First-principles data

At the r2SCAN+D4 level, RbSb (#19) shows a formation energy of -0.5 eV/atom. In the lab, it shows a formation enthalpy of -100 kJ/mol (298.15 K, National Bureau of Standards selected value).

According to MACE-MPA-0 (a learned potential that was trained on PBE), at its own relaxed structure and not DFT's, L21 Mn$_2$VGa has a formation energy of -0.2 eV/atom.

At the GGA-PBEsol level, orthorhombic Ca$_2$Ge shows a formation energy of -0.7 eV/atom.

According to vdW-DF2, zinc-blende InSb (F-43m) has a formation energy of -0.1 eV/atom. Experiment gives it a formation enthalpy of -0.158 eV/atom (298.15 K).

At the LDA level, NdB$_4$ (#127) shows a formation energy of -0.6 eV/atom. Experiment gives it a formation enthalpy of -266 kJ/mol (give or take 0.016, at 298 K).

According to AM05, ScMn$_2$ Laves phase has a formation energy of -0.2 eV/atom.

At the HSE level, hexagonal WC shows a formation energy of -0.2 eV/atom. In the lab, it shows a formation enthalpy of -9.1 kcal/mol (hexagonal).

According to rVV10, YNiAl$_2$ (#63) has a formation energy of -0.6 eV/atom.